| formula | symmetry | theory | result | expt. |
|---|---|---|---|---|
| IrY₃O₆ | R3̄ | PBE0 | calculated lowest direct bandgap 4.70 eV; ρ 6.75 g/cm³; energy above the convex hull of competing phases 38 meV/atom | - |
| lithium metahafnate (Li₂HfO₃) | C2/c | HSE06 | calculated lowest direct bandgap 6.10 eV; calculated Eg^SOC 5.99 eV | - |
| Al2SbAs | P-4m2 | HSE06 | calculated lowest direct bandgap 1.34 eV | - |
| MoMg₃O₆ | R3̄ | r2SCAN | calculated lowest direct bandgap 2.92 eV | - |
| sinoite (disilicon dinitride oxide) | - | HSE06 | calculated lowest direct bandgap 6.58 eV; ρ 2.80 g/cm³; energy above the convex hull of competing phases -28 meV/atom | density 2.84 g/cm³ (sinoite, calculated density) |
| Ti₃Sr₄O₁₀ | I4/mmm | HSE06 | calculated lowest direct bandgap 3.72 eV | - |
| Sn2Te3O8 | Cmcm | HSE06 | calculated lowest direct bandgap 3.40 eV | - |
| alpha-Sr3(PO4)2 | R-3m | HSE06 | calculated lowest direct bandgap 7.61 eV; calculated Eg^SOC 7.43 eV | - |
| Ba(ClO3)2 | Fdd2 | HSE06 | calculated lowest direct bandgap 7.40 eV; ρ 3.24 g/cm³; energy above the convex hull of competing phases 178 meV/atom | - |
| Li4C3 | C2/m | HSE06 | calculated lowest direct bandgap 2.89 eV | - |
| RuSr₄O₆ | R3̄c | HSE06 | calculated lowest direct bandgap 1.94 eV | - |
| zabuyelite (Li2CO3) | C2/c | HSE06 | calculated lowest direct bandgap 7.33 eV | optical gap 7.5 eV (roughly, between 7.1 and 7.6 eV by the onset's assumed shape, at 295 K, by reflection electron energy loss spectroscopy) |
| CdCu₂SiSe₂S₂ | C2 | HSE06 | calculated lowest direct bandgap 1.87 eV | - |
| Cu₂AgSbSe₄ | I4̄2m | HSE06 | calculated lowest direct bandgap 0.45 eV; calculated Eg^SOC 0.39 eV; ρ 5.71 g/cm³; energy above the convex hull of competing phases -2 meV/atom | - |
| BaLaAuS3 | Pnma | HSE06 | calculated lowest direct bandgap 2.69 eV; calculated Eg^SOC 2.61 eV | - |
| scandium tellurate (Sc₂TeO₆) | P321 | HSE06 | calculated lowest direct bandgap 5.16 eV; ρ 4.90 g/cm³; energy above the convex hull of competing phases -89 meV/atom | - |